Calculations on CuInTe₂ [I4̄2d] (shear strain of +3.6% between the [110] and [001] directions) with DFT (r2SCAN) yield a lowest optical phonon at the zone centre (negative if imaginary) of 51.19 cm⁻¹. Calculations on Cs₂BaZn₂Se₃S [Cm] with DFT (PBEsol) (remark: without LO-TO splitting) yield a highest zone-center phonon of 261 cm-1. With DFT (PBEsol), we obtain for V₂MoO₈ [Cmm2] a volume of 12.9 Å³/atom. In experiments on it, the volume is 13.18 Å³/atom (diffraction). With DFT (r2SCAN), we obtain for NaSe [P1̄] (cell parameters taken from NaS) a theoretical smallest direct gap of 1.352 eV. Calculations on Sc2GeSe [R-3m] with DFT-LDA yield a density of states within about 0.2 eV of the Fermi level of 0.254 states/eV per atom and a mean Fermi velocity of 5.024 10⁵ m/s. Calculations on Hg₂PI₂ [P1̄] with rVV10 yield a lowest optical phonon at the zone centre (negative if imaginary) of 26.08 cm⁻¹. With DFT (r2SCAN), we obtain for Ti2WAl [P4/mmm] a lattice constant a of 3.248 Å, a lattice constant c of 6.103 Å, a density of 7.905 g/cm³ and a mean distance to the nearest neighbour of 2.737 Å. Calculations on Rb2HgSe [Fm-3m] with WC yield a formation energy of -0.73 eV/atom. Calculations on wurtzite BeTe with DFT (r2SCAN) yield a theoretical band gap of 2.57 eV. Experiment gives BeTe (zinc blende, F-43m) a band gap of 2.8 eV (300 K, indirect, optical reflection). With hybrid DFT (HSE06), we obtain for AlB₂PAs₂ [Imm2] a theoretical band gap of 1.40 eV. With DFT (r2SCAN), we obtain for CaFe2I6 [C2/m] (on the lattice of PbFe2I6) a largest spin moment on one atom of 3.587 μB. With hybrid DFT (HSE06), we obtain for ordered ZnS₀.₂Se₀.₈ [R3m] a volume of 22.5 Å³/atom. With hybrid DFT (HSE06), we obtain for TaPtGa [P6₃/mmc] a theoretical band gap of 0.00 eV. With QSGW, we obtain for LiScC [F4̄3m] a theoretical smallest direct gap of 2.051 eV. Calculations on V₂Ru₃In [P4/mmm] with DFT (r2SCAN) yield a formation energy of -0.30 eV/atom. With DFT-LDA, we obtain for In₂AlAsSb₂ [P3m1] a theoretical band gap of 0.00 eV.